Calculated properties

revPBE run on wurtzite AlN (P63mc), +1.6% biaxial strain in the (10-10) plane finished: calculated smallest direct gap = 4.079 eV [expt.: unstrained AlN (hexagonal, P63mc): band gap = 6.28 eV (0 K)]
PW91 run on tetragonal zirconia (#137) finished: calculated smallest direct gap = 4.177 eV [expt.: ZrO2 (tetragonal, P42/nmc): smallest direct gap = 5.87 eV (film, nanostructure, 5 nm layers in Al2O3 nanolaminate, Al2O3 absorption subtracted, optical transmission and reflection)]
HSE06 run on SiGe (P63mc), -3% biaxial strain in the (11-20) plane (remark: doubtful: the step to a band edge, which was taken from another method's bands, may not hold here) finished: calculated smallest direct gap = 0.692 eV
WC run on rhombohedral AlGa2InO6 (#146), -1.5% biaxial strain in the (0001) plane, other dimensions held finished: calculated smallest direct gap = 2.806 eV
HSE06@PBE run on wurtzite GaP (P63mc), +3% biaxial strain in the (0001) plane, other dimensions held finished: calculated smallest direct gap = 1.557 eV [expt.: GaP (P63mc): band gap = 2.19 eV (nanostructure, film, 10 K, photoluminescence excitation)]
PBE+U run on HfZr2TiO8 (Pm), +3.6% uniaxial strain along [100], other dimensions held finished: calculated smallest direct gap = 3.675 eV
PBE+SOC run on rhombohedral GeSi3 (#160), +3% biaxial strain in the (0001) plane, other dimensions held finished: calculated smallest direct gap = 0.488 eV
PBE0@PBE run on orthorhombic Al4Bi2O9 (#55), +2% biaxial strain in the (001) plane finished: calculated smallest direct gap = 4.838 eV
HSE06@PBE run on hexagonal AlO4RbSi (#173), -3% uniaxial strain along [11-20] finished: calculated smallest direct gap = 6.387 eV
GW (G0W0 from PBE) run on tetragonal HZO (#115), +1.6% biaxial strain in the (001) plane finished: calculated smallest direct gap = 5.628 eV
PBE run on trigonal S3SeTe2Zn6 (#156) finished: calculated smallest direct gap = 0.194 eV
HSE03 run on 2H-aluminum phosphide finished: calculated smallest direct gap = 2.956 eV [expt.: AlP (F-43m): smallest direct gap = 3.6 eV (298 K, at zone centre)]
PBEsol run on 4H-silicon carbide (#186) finished: calculated smallest direct gap = 3.234 eV [expt.: SiC (cubic, F-43m): smallest direct gap = 6.0 eV (300 K)]
r2SCAN run on GaYN2 (P3m1) finished: calculated smallest direct gap = 1.398 eV
GW (G0W0 from PBE) run on trigonal AlGaN3Y (#156) finished: calculated smallest direct gap = 2.381 eV
r2SCAN+D3(BJ)-ATM run on rhombohedral Ag3CuO2 (#166) finished: calculated smallest direct gap = 0.339 eV
PBE0@PBE run on monoclinic AlGaIn2O6 (#8), +1.5% biaxial strain in the (001) plane, other dimensions held finished: calculated smallest direct gap = 4.347 eV
GW (G0W0 from LDA) run on CuAu-I AlAs2Ga, +3% biaxial strain in the (110) plane finished: calculated smallest direct gap = 0.831 eV
HSE06 run on orthorhombic AgGaSeTe (#24) finished: calculated smallest direct gap = 1.258 eV
r2SCAN0 run on orthorhombic LiSScTe (#25), -3% biaxial strain in the (001) plane (remark: doubtful: the step to a band edge, which was taken from another method's bands, may not hold here) finished: calculated smallest direct gap = 1.567 eV
PBEsol run on HfSnO4 (I41/a) finished: calculated smallest direct gap = 2.829 eV
HSE06@PBE run on GeSb2SeTe3, two-dimensional structure finished: calculated smallest direct gap = 0.734 eV
PBE run on orthorhombic Hf3O8Zr (#47) finished: calculated smallest direct gap = 3.464 eV
r2SCAN run on orthorhombic zirconium titanate (#31) finished: calculated smallest direct gap = 2.500 eV [expt.: ZrTiO4 (alloy, Pbcn): band gap = 3.65 eV (diffuse reflectance at room temperature)]
PBE run on orthorhombic GeN4Si2 (#74), -0.8% biaxial strain in the (001) plane finished: calculated smallest direct gap = 1.881 eV
GLLB-SC run on perovskite potassium magnesium fluoride, +3% uniaxial strain along [110], other dimensions held finished: calculated smallest direct gap = 12.96 eV
PBEsol+D3(BJ) run on InAl3P4 (Pm), at 1.5 GPa finished: calculated smallest direct gap = 1.632 eV
HSE06@PBE run on hexagonal SeTeW (#187) finished: calculated smallest direct gap = 1.219 eV
HSE06@PBE run on hexagonal boron nitride, at 3 GPa finished: calculated smallest direct gap = 4.583 eV [expt.: BN (hexagonal (layered), P63/mmc): smallest direct gap = 6.42 eV (film, 300 K, photocurrent excitation spectroscopy)]
PBEsol run on orthorhombic O4TeZr (#65) finished: calculated smallest direct gap = 1.707 eV
rVV10 run on hexagonal germanium telluride (#186) finished: calculated smallest direct gap = 1.199 eV
HSEsol run on Mo2S3Se, sheet finished: calculated smallest direct gap = 2.079 eV